First-principles data

SevenNet-0+D3(BJ) (machine-learned potential) gives HfGe2SiO8 (space group C2/m, monoclinic) a V/N of 10 Å³/atom.

r2SCAN meta-GGA predicts that GaP (space group R-3m, rhombohedral) (+1.5% (0001) biaxial strain) has an energy relative to the unstrained structure of 5.358 meV/atom and an average in-plane stress (σxx + σyy)/2 (tensile > 0) of 2.736 GPa.

PET-OMAD-S (machine-learned potential) gives K2TaPO6 (space group Fm-3m, cubic) a Voigt–Reuss–Hill shear modulus of 154.2 GPa, a Young's modulus E in the Hill approximation of 372.6 GPa, a single-crystal elastic constant C11 of 415.1 GPa, a single-crystal elastic constant C12 of 111.7 GPa, a single-crystal elastic constant C44 of 155.8 GPa and a ν_VRH of 0.208.

r2SCAN meta-GGA gives ordered Pd2Ge0.5Si0.5 (space group Pmmn, orthorhombic) an electronic DOS in a window of about ±0.4 eV centered on the Fermi energy of 0.423 states/eV per atom.

revTPSS gives SbGa4As5 (space group I-4) a formation energy per atom of -0.1 eV per atom.

DFT-LDA predicts that Cs2S (space group P6_3/mmc, hexagonal) has a computed band-gap energy of 2.2 eV.

PBE+D3(BJ) gives ordered Cd0.5Hg0.5Cl0.75I1.25 (space group Pmm2, orthorhombic) a me* of 0.26 m_e.

rev-vdW-DF2 predicts that BaSnCO (space group P3m1, trigonal) has a formation energy per atom of -0.7 eV per atom.

DFT (PBEsol) predicts that WNbCN (space group P4/mmm, tetragonal) has a crystallographic density Dx of 12.04 g/cm^3, a nearest-neighbor distance averaged over all atoms of 2.172 Å, a lattice parameter a of 3.100 Å, a length of lattice vector c of 4.344 Å and an average W-site bond length (6 nearest neighbors) of 2.185 Å.

DFT (PBE) predicts that NbN (space group I4_1md, tetragonal) (-1% (100) biaxial strain) has an energy relative to the unstrained structure of 5.309 meV/atom and an average in-plane stress (σxx + σyy)/2 (tensile > 0) of -7.607 GPa.

rev-vdW-DF2 gives PbSnSSe (space group Amm2, orthorhombic) (+0.8% uniaxial strain parallel to [100]) (remark: doubtful) a me* of 0.13 m_e.

r2SCAN meta-GGA gives cinnabar HgTe (space group P3121) a V/N of 33 Å³/atom. In the lab, HgTe (F-43m) shows a volume of 33.85 Å³/atom (diffraction).

PW91 gives rock-salt ZrN (space group Fm-3m) (remark: doubtful) a N(EF) of 0.348 states/eV per atom and a mean magnitude of the group velocity on the Fermi surface of 9.961 10⁵ m/s.

SCAN gives EuSrSeTe (space group R3m) a computed band-gap energy of 0.0 eV.

MACE-MPA-0 (machine-learned potential) gives Ge3Sb2Se3Te3 (space group C2/m, monoclinic) (+0.8% (001) biaxial strain) an energy relative to the unstrained structure of 0.952 meV/atom and an average in-plane stress (σxx + σyy)/2 (tensile > 0) of 0.678 GPa.

DFT (PBE) gives SrPbHf2O6 (space group P4/mmm, tetragonal) a formation energy per atom of -3.0 eV per atom.

r2SCAN meta-GGA predicts that SnSiO4 (space group Cmmm) has a V/N of 10 Å³/atom.

r2SCAN meta-GGA gives ordered Si0.5Ge0.5 (space group P-3m1, trigonal) (+2.4% (11-20) biaxial strain) (remark: without LO-TO splitting) a highest-frequency Γ mode without LO–TO splitting of 477 cm^-1. When Si0.5Ge0.5 (diamond-type random alloy, Fd-3m) is measured, the highest zone-centre phonon is 490 cm⁻¹ (film, 300 K, Raman scattering).

PET-OMat-S (machine-learned potential) predicts that C2Si3 (space group C2/m, monoclinic) has a formation energy per atom of 0.3 eV per atom.

DFT (PBEsol) predicts that ordered YSc0.5Al0.5N2 (space group R3m, rhombohedral) has a crystallographic density Dx of 5.286 g/cm^3, a nearest-neighbor distance averaged over all atoms of 2.268 Å, a lattice parameter a of 3.249 Å, a length of lattice vector c of 31.52 Å and an average Al-site bond length (6 nearest neighbors) of 2.180 Å.

PBE0@PBE predicts that SrHfC3N6 (space group R3, rhombohedral) has a computed minimum vertical band gap of 5.797 eV.

HSE06@PBE predicts that InNbO4 (space group Cmmm) (on the lattice of BiNbO4) has a computed band-gap energy of 3.5 eV.

PET-OMat-S (machine-learned potential) gives Ca2PH (space group P3m1) (remark: without LO-TO splitting) a highest-frequency Γ mode without LO–TO splitting of 872 cm^-1.

PBE+U gives Na2FeSe2O8 (space group C2/c) a magnetic moment per atom of 0.0 μB/atom.

DFT (PBE) predicts that MgCr2O4 (space group Fd-3m, cubic) (remark: not the ground state) has a magnetic moment per atom of 0.9 μB/atom.

r2SCAN meta-GGA predicts that ordered Ga0.5Al0.5N (space group Cm, monoclinic) has a computed minimum vertical band gap of 3.138 eV.

optB88-vdW gives TaWRu3Co3 (space group P4mm, tetragonal) (+1.5% (001) biaxial strain) a V/N of 13 Å³/atom.

DFT (PBEsol) gives Pt10Zn3Sn3 (space group Amm2, orthorhombic) (+2.4% (100) biaxial strain) a V/N of 16 Å³/atom.

PET-OMat-S (machine-learned potential) gives TaN (space group P-62m, hexagonal) (+0.75% (10-10) biaxial strain) a V/N of 12 Å³/atom. Measurements on unstrained TaN (P-62m) find a volume of 11.34 Å³/atom (diffraction).

HSE06@PBE gives antifluorite Be2C (uniaxial ε_[111] = -2.25%, ε⊥ = 0) a computed minimum vertical band gap of 4.927 eV.

SevenNet-l3i5 (machine-learned potential) gives LiCu2Al2 (space group P4/nmm, tetragonal) a min. optical phonon freq. at Γ (imag. as negative) of 56.45 cm^-1.

HSE06 hybrid DFT predicts that a 2D form of ordered PdSe0.5Te0.5 (remark: doubtful: this k-mesh is coarse for a metal) has a WF of 5.3 eV.